First-principles data

compound	symmetry	case	experimental value	functional	remark	volume [Å³/atom]
ClKO2	C2/c, No. 15	-	ClKO2 (Cmcm): volume 18.07 Å³/atom (293 K, diffraction)	MACE-MPA-0 (machine-learned potential)	-	21.4
BiMoN3	Cmcm, No. 63	under biaxial strain of -3% in the (001) plane	-	LDA	-	13.2
GaSc4N5	I4/m	-	-	SevenNet-l3i5 (machine-learned potential)	-	11.3
MgRh5	R32, No. 155	under biaxial strain of -1.2% in the (0001) plane	-	HSE06	-	13.6
BrSeV	P2_1/m, No. 11	4 GPa	-	rVV10	doubtful: it relaxed to a cell whose proportions differ from the given one's by over 8%	20.2
CuLa	Pnma, No. 62	-	-	PET-OMAD-S (machine-learned potential)	doubtful: it relaxed to a cell whose proportions differ from the given one's by over 8%	23.3
C2V3	R-3c, No. 167	-	-	HSE06	-	9.9
PbSi4C	Imm2	-3.6% uniaxial strain along [010]	-	mBEEF	-	18.6
AgCuScAlS4	I-4	-	-	AM05+U	-	20.6
BiKMg	P4/nmm, No. 129	-	-	LDA	-	31.7
Hf3O8Sn	I-42m, No. 121	-	-	CHGNet 0.3.0 (machine-learned potential)	-	11.5
Cl3CsIn	R-3, No. 148	-	-	MS0	-	33.8